First-principles data

- Hf<sub>3</sub>ZrTi<sub>2</sub>Au<sub>3</sub>Cu<sub>3</sub> (Cmm2, #35), -1.2% [001] uniaxial strain: MGGAC near-Fermi-level density of states (DOS, window half-width ≈ 0.4 eV) 0.495 states/eV per atom
- LiBa2AgSb2 (P-6m2): PET-MAD-S 1.6 (machine-learned potential) bulk modulus B<sub>0</sub> 37 GPa
- Cs<sub>2</sub>CdMgI<sub>2</sub>Br<sub>4</sub> (I4/mmm, #139): r²SCAN+SOC (remark: doubtful: it includes the strain energy of another functional's geometry) ΔE<sub>f</sub> -1.64 eV per atom
- SiGe<sub>9</sub> (I-4m2, #119), -1.6% [110] uniaxial strain: HSE06 cell volume per atom 22.5 Å³/atom
- Rb<sub>2</sub>InBiCl<sub>6</sub> (R3, #146): SevenNet-l3i5 (machine-learned potential) cell volume per atom 35.8 Å³/atom
- GaAl<sub>2</sub>As<sub>2</sub>Sb (Cm, #8): r2SCAN cell volume per atom 24.9 Å³/atom
- Ba<sub>2</sub>Zn<sub>2</sub>SiSn (P-6m2, #187): r²SCAN+SOC near-Fermi-level density of states (DOS, window half-width ≈ 0.2 eV) 0.240 states/eV per atom
- Hf3Fe2Ni (P4/mmm), +3% uniaxial strain along [100], other dimensions held: r2SCAN (remark: without LO-TO splitting) top zone-centre optical mode 228 cm-1
- Rb<sub>2</sub>SrPb<sub>2</sub>Se<sub>4</sub> (C2/m, #12): PET-MAD-S 1.6 (machine-learned potential) cell volume per atom 35.1 Å³/atom
- rhombohedral boron nitride, at 1 GPa: HSE06 calculated band gap 5.32 eV [lab value: BN (3-layer polytype, R3m) at ambient pressure: optical gap = 5.95 eV (8 K, micro-photoluminescence)]
- VMn2 (C2/m), on the lattice of VMo2: SevenNet-0 (machine-learned potential) lowest optical phonon frequency at Γ (imaginary shown as negative) 86.85 cm-1
- Ru<sub>6</sub>WNbSi<sub>4</sub> (I4/mmm), ε_[001] = -0.5%, uniaxial: PET-OMAD-S (machine-learned potential) lowest optical phonon frequency at Γ (imaginary shown as negative) 73.26 cm-1